Simulation summary

compound, space group, system, theory, remark, result, experiment
InAlO3, "R3c, rhombohedral", "-1.5% biaxial strain in the (0001) plane, other dimensions held", DD-r²SCANH, -, calculated band gap 5.6 eV, -
Ga2P2SnO8, "P-3, trigonal", on the lattice of In2P2SnO8, HSEsol, -, calculated band gap 4.9 eV, -
BaCu3O4, "Cmmm, orthorhombic", +1.5% uniaxial strain along [001], r²SCAN, -, V/N 15 Å^3/atom, unstrained BaCu3O4 (Cmmm): volume 14.80 Å³/atom (diffraction)
In3NP2, "P3m1, trigonal", -0.8% biaxial strain in the (0001) plane, SevenNet-l3i5 (machine-learned potential), -, E_strained − E_unstrained 1.149 meV atom⁻¹; direction-averaged in-plane stress σ_ip (positive for tension) -1.039 GPa, -
TaS2, -, "sheet, -2.4% uniaxial strain in its plane, at right angles to a shortest lattice vector", WC, -, average DOS within approximately ±0.2 eV of the Fermi level 0.748 states/eV per atom, -
Ti4Pd, "I4/mmm, tetragonal", -, vdW-DF2, -, average DOS within approximately ±0.2 eV of the Fermi level 1.425 states/eV per atom, -
ZrRuCo4, F-43m, -, GGA-PBEsol, -, V/N 12 Å^3/atom, -
TaMoSi2C4, "P3m1, trigonal", -, SevenNet-0 (machine-learned potential), -, V/N 12 Å^3/atom, -
CS2, "P63/mmc, hexagonal", -, HSE, -, calculated band gap 0.0 eV, -
TiVB2, "Amm2, orthorhombic", -, RPA@r²SCAN, -, formation enthalpy -0.8 eV atom⁻¹, -
BaSrCa4P2As2, I4mm, -, PET-OMAD-S+D3(BJ) (machine-learned potential), without LO-TO splitting, highest optical phonon frequency at Γ 348 cm-1, -
ZrCoNi, Cmcm, on the lattice of TaCoNi, HISS, -, average DOS within approximately ±0.2 eV of the Fermi level 0.447 states/eV per atom, -
TiVGe2, "Pmm2, orthorhombic", -, PET-OMAD-S (machine-learned potential), -, V/N 15 Å^3/atom, -
TaCo, "P4/nmm, tetragonal", -, r²SCAN, "doubtful: a missing or small moment may come from starting with too little spin, or none", average DOS within approximately ±0.2 eV of the Fermi level 1.229 states/eV per atom; mean magnitude of the group velocity on the Fermi surface 2.646 10⁵ m/s, -
SrLaZn2Si2, "P-3m1, trigonal", +0.75% biaxial strain in the (0001) plane, GGA-PBEsol, -, average DOS within approximately ±0.2 eV of the Fermi level 0.426 states/eV per atom; E_strained − E_unstrained 1.084 meV atom⁻¹; direction-averaged in-plane stress σ_ip (positive for tension) 1.163 GPa, -
GaS, R-3m, +1% biaxial strain in the (10-10) plane, TASK, -, calculated band gap 2.8 eV, "GaS (3-layer polytype, R-3m): band gap 2.55 eV (film, room-temperature photoluminescence)"
TaSn2S2Se4, "C2/m, monoclinic", +1.5% shear strain between [010] and [100], HSE06+D3(BJ), -, average DOS within approximately ±0.2 eV of the Fermi level 0.106 states/eV per atom, -
Ba2Cu4Sn3Bi, P-4m2, -2% biaxial strain in the (100) plane, PET-MAD-S 1.6 (machine-learned potential), -, E_strained − E_unstrained 6.344 meV atom⁻¹; direction-averaged in-plane stress σ_ip (positive for tension) -2.214 GPa, -
UIr, "P21/c, monoclinic", "+4.5% uniaxial strain along [010], other dimensions held", CHGNet 0.3.0 (machine-learned potential), -, "E_strained − E_unstrained 12.93 meV atom⁻¹; σ (uniaxial, tension positive) 4.163 GPa", -
Cu7Co, "I4/mmm, tetragonal", -, PET-OMat-S (machine-learned potential), -, V/N 12 Å^3/atom, -
Al4SiC4, P63mc, at 4.5 GPa, r²SCAN, -, V/N 11 Å^3/atom, "Al4SiC4 (P63mc) at ambient pressure: volume 11.20 Å³/atom (298 K, diffraction)"
MnBPb, P21/m, -, HSE, -, net magnetic moment μ 1.4 μB per atom, -
MgAl2Se4, "R-3m, rhombohedral", -, MS1, -, hole effective mass (harmonic mean over directions) 0.829 m₀, -
Ni6Ga2In, "C2/m, monoclinic", -, PET-OMat-S (machine-learned potential), -, formation enthalpy -0.2 eV atom⁻¹, -